Benchmark for Ca2Co12P7 (P-6)

### Volume
| source | value | notes |
|---|---|---|
| measured | 12.17 Å³/atom | diffraction |
| r²SCAN | 11.81 Å³/atom | calculated |